At the PBEsol level, Fe3Sn2 (R-3m, rhombohedral) shows a N(E) within ~0.2 eV of E_F of 0.568 states/eV per atom, a spin polarization near E_F of 6.25 % and a largest on-site spin moment of 2.055 μ_B. When Fe3Sn2 (R-3m) is measured, the ordered moment is 2.1 μB (single crystal, for Fe, 5 K, saturation magnetization per Fe).